Simulation summary

Task: estimate the PBEsol result for PbMnMgF6 (#149).
Answer: volume 14.6 Å³/atom

Q: What does PBEsol give for CdHfF6 (Fm-3m)?
A: The volume is 18.7 Å³/atom.

Q: What does optB88-vdW give for CdHfNbC (P2/m)?
A: The volume is 16.8 Å³/atom.

Q: What does PBEsol give for AlCo3 (#166)?
A: The volume is 10.9 Å³/atom.

Task: estimate the r2SCAN+rVV10 result for C26H10N4Se4 (#2).
Answer: volume 12.1 Å³/atom

Q: What does PBEsol give for BeSnPSb (#9)?
A: The volume is 23.2 Å³/atom.

Task: estimate the SCAN result for AuAlTiSe4 (I-4).
Answer: volume 25.2 Å³/atom

Q: What does r2SCAN give for Mg3NbAu4 (P4/mmm)?
A: The volume is 17.4 Å³/atom.

Task: estimate the rigid-ion Morse (force field) result for ordered Ge0.25Si0.75O2 (#10).
Answer: volume 8.6 Å³/atom

Task: estimate the PBEsol result for In6GaN7 (#146).
Answer: volume 14.8 Å³/atom

Task: estimate the optPBE-vdW result for AlMo (#12).
Answer: volume 15.5 Å³/atom

Q: What does SevenNet-0 (machine-learned potential) give for La4IrO7 (#12) (-4.5% [010] uniaxial strain)?
A: The volume is 15.6 Å³/atom.

Task: estimate the r2SCAN result for B2 IrAl (#221) (+3% [110] uniaxial strain).
Answer: volume 13.6 Å³/atom

Experimentally, C12H12N2Te2 (P-1) at ambient pressure has a volume of 11.63 Å³/atom (93 K, diffraction).
Task: estimate the HSE06+D3(BJ) result for C12H12N2Te2 (#2) (at 6 GPa).
Answer: volume 8.8 Å³/atom

Task: estimate the rSCAN result for NaSrSb (#194).
Answer: volume 32.0 Å³/atom

Task: estimate the PBEsol result for CoPt7Si2 (#139).
Answer: volume 14.9 Å³/atom

Q: What does rev-vdW-DF2 give for CuZnInO3 (P3m1)?
A: The volume is 11.5 Å³/atom.

Task: estimate the r2SCAN result for ScNi3Ga2 (P63/mmc) (-3% uniaxial strain along [0001]).
Answer: volume 13.2 Å³/atom

Q: What does MS2 give for AuGeSb (#216) (+3% [110] uniaxial strain)?
A: The volume is 22.9 Å³/atom.

Measurements on unstrained C19Cr2Fe3O19Sb2 (P-1) find a volume of 16.67 Å³/atom (293 K, diffraction).
Task: estimate the rVV10 result for C19Cr2Fe3O19Sb2 (#2) (-2% [010] uniaxial strain) (remark: doubtful: the cell isn't fully relaxed).
Answer: volume 15.5 Å³/atom

Task: estimate the PBEsol result for Cu4S (#114).
Answer: volume 13.0 Å³/atom

Task: estimate the PET-MAD-S 1.6 (machine-learned potential) result for Ni12AlP3 (#123) ((100) in-plane biaxial strain of +1.6%).
Answer: volume 10.5 Å³/atom

Task: estimate the r2SCAN+D3(BJ) result for CuAl2Se4 (#166).
Answer: volume 22.5 Å³/atom

In experiments on ZnCO3 (R-3c), the volume is 9.39 Å³/atom (diffraction).
Q: What does PBEsol give for smithsonite (zinc carbonate) (#167)?
A: The volume is 9.3 Å³/atom.

In the lab, Mn3Pt (Pm-3m) shows a volume of 14.08 Å³/atom (diffraction).
Task: estimate the LDA result for Mn3Pt (#194).
Answer: volume 11.2 Å³/atom

Q: What does HSE06 give for V2Re7 (#164) ((0001) in-plane biaxial strain of -0.8%)?
A: The volume is 14.1 Å³/atom.

Task: estimate the r2SCAN result for RuFe2ZnC (#123) (at 5 GPa).
Answer: volume 11.4 Å³/atom

Task: estimate the LAK result for KBiNb2O6 (#121).
Answer: volume 13.3 Å³/atom

Task: estimate the optB88-vdW result for Mg2Y3 (#123) (at 6 GPa).
Answer: volume 24.9 Å³/atom

Q: What does PET-OMat-S (machine-learned potential) give for Sc3CoMn2 (P4/mmm)?
A: The volume is 16.6 Å³/atom.

Task: estimate the r2SCAN result for ordered Mg0.25Cd0.25Hg0.5Se (#121) ((110) in-plane biaxial strain of +2%).
Answer: volume 29.1 Å³/atom

Q: What does PBEsol give for BaNaBiS3 (#11)?
A: The volume is 26.0 Å³/atom.